Within PBEsol, Zr$_2$GeSiO$_8$ [No. 143] (-0.75% uniaxial strain parallel to [11$\bar{2}$0]) is found to have a mean atomic volume of 23.9 Å3/atom.
Within LAK, Mn$_3$Sn [No. 194] (biaxially strained by +1% in the (0001) plane) is found to have a largest atomic spin magnetic moment of 3.175 Bohr magnetons. Experimentally, unstrained Mn3Sn (P63/mmc) has an ordered moment of 3 μB (for Mn, by neutron diffraction).
Within MACE-MPA-0 (machine-learned potential), rocksalt GaAs is found to have a Voigt–Reuss–Hill shear modulus of 35.41 GPa, a VRH Young's modulus of 91.70 GPa, an elastic constant C$_{11}$ of 156.1 GPa, an elastic constant C$_{12}$ of 33.62 GPa, an elastic constant C$_{44}$ of 24.14 GPa and a ν (Hill average) of 0.295. Measurements on GaAs (F-43m) find a shear modulus of 46.6 GPa and a Young's modulus of 119 GPa (single crystal). Measurements on GaAs (sphalerite, F-43m) find a Poisson's ratio of 0.29.
AlB$_5$As$_6$ [No. 187] was studied in revPBE+D3(BJ), where its formation enthalpy equals 0.70 eV per atom.
Within r2SCAN, α-MgH$_2$ [No. 136] is found to have a mean atomic volume of 10.0 Å3/atom. Experimentally, it has a volume of 10.27 Å³/atom (diffraction).
Within RPBE, CdGa$_2$SiO$_6$ [No. 187] (with the lattice vectors of CdIn$_2$SiO$_6$) is found to have an electronic DOS in a window of about ±0.2 eV centered on the Fermi energy of 0.066 states/eV per atom.
Within PBE+U, MnAl4O7 [C2/c] is found to have a formation enthalpy of -3.20 eV per atom.
La$_2$TiAlSe$_6$ [No. 123] was studied in MACE-MPA-0 (machine-learned potential), where its lowest optical-branch frequency at the BZ center (negative for an imaginary mode) equals -61.37 cm-1.
Within PBEsol, ScTaInC [No. 156] (P3m1 configuration, 17% heteroatomic pairs) is found to have a mean atomic volume of 16.4 Å3/atom.
CsKMoF$_6$ [No. 216] was studied in r2SCAN, where its electronic DOS in a window of about ±0.2 eV centered on the Fermi energy equals 0.821 states/eV per atom, its spin polarization near the Fermi level equals 100 % and its largest atomic spin magnetic moment equals 1.728 Bohr magnetons.
InNaO [No. 123] (biaxially strained by +1.2% in the (001) plane) was studied in PET-OMAD-S (machine-learned potential), where its mean atomic volume equals 17.1 Å3/atom.
Within PBEsol, InGa$_2$AlS$_6$ [No. 8] (remark: doubtful) is found to have a directionally averaged hole effective mass (harmonic mean) of 1.122 m₀.
Within PBEsol, Zr2TaCo2Si3 [Cmc21] (-1.6% biaxial strain in the (001) plane) is found to have an electronic DOS in a window of about ±0.4 eV centered on the Fermi energy of 0.644 states/eV per atom, an energy relative to the unstrained structure of 9.286 meV per atom and a ⟨σ$_∥$⟩ (tension positive) of -6.550 GPa.
Within r2SCAN, Na2Ti4Cr2O13 [C2/m] is found to have a total magnetic moment per atom of 0.19 Bohr magnetons per atom.
S [No. 152] was studied in PBE+D3(BJ)+SOC (remark: without LO-TO splitting), where its maximum zone-center phonon frequency (no LO-TO splitting) equals 440 cm-1. In experiments on S (orthorhombic (rhombic), Fddd), the highest zone-centre phonon is 473 cm⁻¹ (polycrystal, 300 K, Raman-active Ag internal mode, Raman scattering).
Cs$_3$IBr$_2$ [No. 187] was studied in PBE (remark: without LO-TO splitting), where its maximum zone-center phonon frequency (no LO-TO splitting) equals 90 cm-1.
PbSi$_9$ [No. 5] was studied in PBEsol, where its density of states at the Fermi level equals 0.336 states/eV per atom.
Within LDA, Pb$_7$S$_4$Se$_3$ [No. 166] (R$\bar{3}$m configuration, 14% heteroatomic pairs) is found to have a formation enthalpy of -0.66 eV per atom.
TiSn$_3$O$_8$ [No. 42] (P = 3 GPa) was studied in PBEsol, where its mean atomic volume equals 26.6 Å3/atom.
tetragonal YOF was studied in r2SCAN, where its unit cell dimension a equals 3.834 Å, its cell length c equals 5.450 Å, its density equals 5.137 g/cm³, its avg. NN distance r$_{NN}$ equals 2.318 Å and its minimum distance from Y to any other atom equals 2.236 Å. In the lab, it shows a = 3.91, c = 5.43 Å (γ, tetragonal PbFCl type). In the lab, YOF (rhombohedral, R-3m) shows a density of 5.23 g/cm³ (powder, X-ray density, X-ray diffraction).
ScBi$_2$FeO$_6$ [No. 146] (+2.4% strain along [0001], no Poisson relaxation) was studied in PBEsol, where its avg. NN distance r$_{NN}$ equals 2.058 Å, its smallest first-neighbour distance of bismuth equals 2.276 Å and its longest Bi–X distance (X = first-shell neighbor) equals 2.520 Å.
WSiC$_2$ [No. 156] (P3m1 configuration, 25% heteroatomic pairs) was studied in PBEsol, where its density equals 8.554 g/cm³, its avg. NN distance r$_{NN}$ equals 1.931 Å, its unit cell dimension a equals 3.089 Å and its cell length c equals 22.17 Å.
A 2D slab of Ge$_4$P$_2$BrCl (uniaxial strain of +6% in the sheet plane, transverse to the shortest primitive vector, no Poisson relaxation) was studied in r2SCAN (remark: doubtful), where its ionization potential (IP) equals 5.58 eV.
Within MACE-MPA-0 (machine-learned potential), AgNi$_2$Al [No. 156] (biaxially strained by -2.4% in the (10$\bar{1}$0) plane) is found to have a mean atomic volume of 13.4 Å3/atom.
Within PBE+D3(BJ), wurtzite InN [No. 186] ([11$\bar{2}$0]–[0001] shear strain: +1.5%) is found to have an energy relative to the unstrained structure of 0.464 meV per atom and a shear stress of 0.633 GPa.
hcp Hf was studied in PET-OMat-S (machine-learned potential) (remark: without LO-TO splitting), where its maximum zone-center phonon frequency (no LO-TO splitting) equals 97 cm-1.
Within LDA, In$_4$AlP$_4$As [No. 44] is found to have a directionally averaged hole effective mass (harmonic mean) of 0.139 m₀, a Voigt–Reuss–Hill shear modulus of 34.91 GPa, a VRH Young's modulus of 90.09 GPa, a ν (Hill average) of 0.290 and a H$_V$ (empirical estimate) of 5.271 GPa.
Within PBE, Sr$_2$F$_3$Cl [No. 160] (P = 2 GPa) is found to have a mean atomic volume of 19.8 Å3/atom.
ordered GeS$_{0.5}$Se$_{0.5}$ [No. 11] (biaxially strained by +2.4% in the (001) plane) was studied in LDA, where its electron effective mass equals 0.25 m₀.
LiYCo$_6$O$_8$ [No. 146] was studied in PBE+U, where its largest atomic spin magnetic moment equals 2.620 Bohr magnetons.
MgAg$_2$FeF$_7$ [No. 46] was studied in PBE+U, where its total magnetic moment per atom equals 0.00 Bohr magnetons per atom.
ordered In$_{0.75}$Al$_{0.25}$As [No. 47] was studied in PBEsol, where its formation enthalpy equals 0.05 eV per atom.